First-principles data

naquite (iron monosilicide), [111] axis strained uniaxially by +0.8%
functional: HSE03
remark: doubtful: the step to a band edge, which was taken from another method's bands, may not hold here
calculated band gap: 1.21 eV
expt.: unstrained FeSi (B20 cubic chiral, P213): band gap = 0.06 eV (single crystal, electrical resistivity)

monoclinic Ta$_{2}$LuAlO$_{8}$ (space group P2, no. 3)
functional: MACE-MPA-0 (machine-learned potential)
remark: without LO-TO splitting
highest optical phonon frequency at Γ: 799 cm⁻¹

orthorhombic Pb$_{3}$F$_{5}$I (space group Cmc2$_{1}$, no. 36), under +1.2% shear between [010] and [100]
functional: GGA-PBEsol
CBM effective mass: 0.82 m₀

tetragonal MnNb$_{2}$P (space group I$\bar{4}$, no. 82)
functional: GGA-PBE
a: 9.794 Å
unit cell dimension c: 4.955 Å

cubic Sc$_{3}$BSn (space group Pm$\bar{3}$m, no. 221), [111] axis strained uniaxially by +1%
functional: LDA
ΔE vs. the undeformed cell: 0.924 meV per atom
σ (uniaxial, tension positive): 1.580 GPa

trigonal Sn$_{2}$SrSi$_{2}$ (space group P$\bar{3}$m1, no. 164), [0001] axis strained uniaxially by +0.75%
functional: GGA-PBEsol
remark: doubtful
DOS within ~0.2 eV of E$_{F}$: 0.271 states/eV per atom

monoclinic Pd$_{2}$IrTiSi$_{4}$ (space group Pm, no. 6)
functional: GGA-PBEsol
DOS within ~0.2 eV of E$_{F}$: 0.284 states/eV per atom

trigonal PtS$_{2}$ (platinum disulfide) (space group P$\bar{3}$m1, no. 164), [11$\bar{2}$0] axis strained uniaxially by -1.5%
functional: PBE+D3(BJ)
⟨ε$_{⊥}$⟩: 0.749 %

trigonal TaBiCs$_{4}$F$_{12}$ (space group P$\bar{3}$m1, no. 164)
functional: SevenNet-0+D3(BJ) (machine-learned potential)
Voigt–Reuss–Hill shear modulus: 5.42 GPa
Young's modulus (Voigt–Reuss–Hill average): 14.35 GPa
C$_{11}$: 24.96 GPa
C$_{12}$: 10.93 GPa
C$_{13}$: 8.96 GPa
C$_{33}$: 16.66 GPa

triclinic NbLi$_{4}$KO$_{5}$ (space group P$\bar{1}$, no. 2), under biaxial strain of +3% in the (001) plane
functional: GGA-PBEsol
a: 5.935 Å
cell length b: 6.068 Å
unit cell dimension c: 8.061 Å
mass per unit volume: 3.209 g/cm³
mean nearest-neighbour distance: 2.007 Å
minimum first-shell distance around Li: 1.937 Å
expt.: NbLi4KO5 (P-1): a = 8.169, b = 5.922, c = 5.897 Å (single crystal, X-ray diffraction, on the paper's own axes)

CsCl-type RuZr
functional: GGA-PBE
bulk modulus B: 183 GPa

monoclinic Te (tellurium) (space group C2/m, no. 12)
functional: optB88-vdW
calculated band gap: 0.00 eV
expt.: Te (P3121): band gap = 0.33 eV (298 K)

rhombohedral SnZrPb$_{2}$O$_{6}$ (space group R3m, no. 160)
functional: LDA
formation energy per atom: -2.17 eV atom⁻¹

Zn3B2Ge3C2 (space group P-6m2)
functional: PET-OMat-S (machine-learned potential)
Voigt–Reuss–Hill shear modulus: 40.29 GPa
Young's modulus (Voigt–Reuss–Hill average): 106.7 GPa
C$_{11}$: 197.6 GPa
C$_{12}$: 86.44 GPa
C$_{13}$: 67.49 GPa
C$_{33}$: 115.4 GPa

cubic Al$_{2}$CoTa$_{3}$C (space group Fd$\bar{3}$m, no. 227)
functional: GGA-PBE
average volume per atom: 14.0 A^3/atom

monoclinic Co$_{4}$GeSi$_{3}$ (space group Pm, no. 6)
functional: revPBE
DOS within ~0.2 eV of E$_{F}$: 0.469 states/eV per atom
spin polarization near E$_{F}$: -24.98 %
maximum local spin moment: 0.429 Bohr magnetons